[r2SCAN] PbUO4 (R-3m): volume = 14 Å³/atom
[r2SCAN] AgCa2Si (Imma): density = 3.57 g/cm³, energy above competing phases = 29 meV/atom, cohesive energy = 3.37 eV/atom, states at Fermi level = 0.58 per eV per atom
[HSE06+D3] Ga2TeS2 (I41md): computed least direct gap = 3.12 eV, density = 4.49 g/cm³, energy above competing phases = -9 meV/atom
[r2SCAN] lanthanum monosulfide (LaS) (P63/mmc): volume = 26 Å³/atom; vs observed: LaS (Fm-3m): volume = 24.24 Å³/atom (diffraction)